Computed values

Measurements on CaMoO4 (I41/a) find a shear modulus of 40 GPa (tetragonal, single crystal, 298 K, Hill average of single-crystal constants, adiabatic, ultrasonic pulse), a Young's modulus of 103 GPa, a Poisson's ratio of 0.286 (tetragonal, single crystal, 298 K, Hill average of single-crystal constants, adiabatic, ultrasonic pulse), a C11 of 144.7 GPa (single crystal), a C12 of 66.4 GPa (single crystal) and a C13 of 44.6 GPa (single crystal).
Task: estimate the HSE06 hybrid DFT result for scheelite-type calcium molybdenum oxide (I4₁/a).
Answer: isotropic shear modulus 37.9 GPa, Young's modulus (isotropic average) 97.8 GPa, aggregate Poisson's ratio 0.290, c11 141 GPa, c12 56.1 GPa and c13 47.2 GPa

Task: estimate the r2SCAN+D4 result for disodium trititanate (P2₁/m) (remark: the highest polar mode's).
Answer: Γ-point TO mode frequency 915 1/cm

Task: estimate the HSE06+D3 result for Ru₂VSi (Fm3̄m) (remark: in its own antiferromagnetic order).
Answer: total magnetic moment per atom 0.00 Bohr magnetons per atom

In experiments on UO (Fm-3m), the volume is 14.89 Å³/atom (diffraction).
Q: What does revTPSS give for rock salt uranium(II) oxide?
A: The mean atomic volume is 13.9 Å3/atom.

When ZrI3 (P63/mcm) is measured, the volume is 37.78 Å³/atom (diffraction).
Task: estimate the HSE06 hybrid DFT result for zirconium(III) iodide (Pmmn).
Answer: mean atomic volume 45.9 Å3/atom

Experimentally, Gd2O3 (C2/m) has an optical gap of 5.1 eV (roughly, at an unstated temperature, by electron energy-loss spectroscopy, on a thinned polycrystal).
Task: estimate the PBE0 result for cubic gadolinium sesquioxide.
Answer: calculated minimum direct energy gap 5.90 eV

Experimentally, Nb5Ge3 (I4/mcm) has a = 10.14, c = 5.15 Å (W5Si3 type, phase composition given as NbGe0.54).
Q: What does DFT (PBE) give for Nb5Ge3 (I4/mcm)?
A: The lattice parameter along the a axis is 10.219 Å and the c-axis length is 5.163 Å.

As measured, Fe3P (I-4) has a = 9.09, c = 4.446 Å (Fe3P type).
Q: What does r2SCAN+D3 give for Fe3P (I-4)?
A: The lattice parameter along the a axis is 9.067 Å and the c-axis length is 4.353 Å.

Experiment gives Ag7PbP3S12 (monoclinic) a band gap of 2.09 eV.
Task: estimate the MS2 result for Ag₇PbP₃S₁₂ (P2₁/c).
Answer: calculated band gap Eg 1.72 eV

Task: estimate the DFT (PBEsol) result for L10 PtHg.
Answer: formation energy -0.03 eV atom⁻¹

In the lab, Mn2VAl (Fm-3m) shows a = 5.875 Å (L21).
Q: What does r2SCAN+D3 give for Heusler Mn₂VAl (Fm3̄m)?
A: The lattice parameter along the a axis is 6.014 Å.

Q: What does DFT (PBEsol) give for scandium orthoaluminate perovskite?
A: The calculated band gap Eg is 4.67 eV.

In experiments on Gd (P63/mmc), the ordered moment is 6.44 μB (single crystal, for Gd, local 4f moment by spin density integration, below saturation at unstated measurement temperature, excludes conduction electron polarization, polarized neutron diffraction).
Task: estimate the revPBE+D3 result for hcp Gd (P63/mmc).
Answer: spin magnetic moment μS on the gadolinium atom 7.25 μ_B

Task: estimate the optB88-vdW result for Ag3VO4 (C2/c).
Answer: formation energy -1.28 eV atom⁻¹

In experiments on Ba3V2O8 (R-3m), the band gap is 3.57 eV (powder, UV-vis diffuse reflectance).
Task: estimate the HSE06+D3 result for Ba3V2O8 (R-3m).
Answer: calculated minimum direct energy gap 5.70 eV

In the lab, RbBr (Fm-3m) shows a band gap of 7.4 eV (rocksalt).
Q: What does r2SCAN+rVV10 with independent particles and G0W0's gap, where absorption reaches 1 per μm give for NaCl-type rubidium bromide (cell and ions relaxed in r2SCAN+rVV10)?
A: The calculated optical bandgap is 7.41 eV.

Q: What does r2SCAN meta-GGA give for HfB2O5 (P21/c)?
A: The mean atomic volume is 8.5 Å3/atom.

In experiments on Pd2In3 (P-3m1), a = 4.52, c = 5.49 Å (D5_13).
Q: What does r2SCAN meta-GGA give for Pd₂In₃ (P3̄m1)?
A: The lattice parameter along the a axis is 4.562 Å and the c-axis length is 5.536 Å.

Q: What does r2SCAN+D3 give for TmPt2 (Fd-3m)?
A: The formation energy is -1.20 eV atom⁻¹.

When SiP (Cmc21) is measured, the formation enthalpy is -61.9 kJ/mol (298 K).
Task: estimate the PBE0 result for orthorhombic silicon monophosphide (Cmc2₁).
Answer: formation energy -0.19 eV atom⁻¹

Experimentally, Ti2Ag (I4/mmm) has a = 2.96, c = 11.85 Å (MoSi2 type (C11b), converted to the accepted unit cell).
Task: estimate the r2SCANh result for Ti₂Ag (I4/mmm).
Answer: lattice parameter along the a axis 2.936 Å and c-axis length 11.835 Å

In experiments on NaSb (P21/c), the formation enthalpy is -64 kJ/mol, or -0.33 eV/atom (298 K, thermochemical tables).
Task: estimate the revPBE+D3 result for NaSb (P21/c).
Answer: formation energy -0.33 eV atom⁻¹

Q: What does DFT (PBE) give for D023 hafnium trialuminide?
A: The mean atomic volume is 17.2 Å3/atom.

Experiment gives NaI (Fm-3m) a highest zone-centre phonon of 115 cm⁻¹ (film, far-infrared transmission).
Q: What does revPBE+D3 give for NaCl-type sodium iodide (remark: without LO-TO splitting)?
A: The maximum zone-center phonon frequency (no LO-TO splitting) is 135 1/cm.

Measurements on Ir (Fm-3m) find a shear modulus of 221 GPa (fcc), a Young's modulus of 520 GPa (polycrystal, annealed), a Poisson's ratio of 0.262 (fcc, 298 K, annealed), a C11 of 590 GPa (fcc) and a C12 of 242 GPa (fcc, 298 K).
Task: estimate the BEEF-vdW result for fcc Ir (Fm-3m).
Answer: isotropic shear modulus 212 GPa, Young's modulus (isotropic average) 522 GPa, aggregate Poisson's ratio 0.232, c11 550 GPa, c12 213 GPa and c13 213 GPa

Q: What does r2SCAN+rVV10 give for NaBH4 (P42/nmc) (remark: in the model cell's axes, which needn't be the real crystal's)?
A: The c11 is 48.2 GPa, the c12 is 9.1 GPa, the c13 is 12.0 GPa, the c33 is 53.8 GPa, the c44 is 10.1 GPa and the c66 is 10.8 GPa.

In the lab, ZrMo2 (Fd-3m) shows a formation enthalpy of -17.4 kJ/mol (powder, high-temperature direct synthesis calorimetry).
Q: What does OFR2 give for ZrMo₂ Laves phase?
A: The formation energy is -0.14 eV atom⁻¹.

In the lab, ZnF2 (P42/mnm) shows a C33 of 192.2 GPa, a C44 of 39.5 GPa and a C66 of 80.7 GPa.
Q: What does OFR2 give for rutile zinc(II) fluoride?
A: The c33 is 200 GPa, the c44 is 34.2 GPa and the c66 is 83.0 GPa.

Experiment gives Re2Al (I4/mmm) a = 2.98, c = 9.58 Å (powder).
Q: What does r2SCAN meta-GGA give for Re₂Al (I4/mmm)?
A: The lattice parameter along the a axis is 2.985 Å and the c-axis length is 9.566 Å.

As measured, Er2CdS4 (Fd-3m) has an optical gap of 1.8 eV (spinel, approximate, optical absorption).
Q: What does r2SCAN+D4 give for spinel Er₂CdS₄ (remark: 4f levels left out)?
A: The calculated band gap Eg is 1.57 eV.

In experiments on YPO4 (I41/amd), the highest zone-centre phonon is 1058 cm⁻¹ (Raman).
Q: What does RPBE give for zircon-type yttrium(III) phosphate (remark: without LO-TO splitting)?
A: The maximum zone-center phonon frequency (no LO-TO splitting) is 991 1/cm.

Measurements on KTiO(AsO4) (Pna21) find a = 13.103, b = 6.558, c = 10.746 Å (293 K, diffraction, on the paper's own axes).
Task: estimate the r2SCAN0 result for KTA (Pna2₁).
Answer: lattice parameter along the a axis 13.057 Å, lattice constant b 6.544 Å and c-axis length 10.709 Å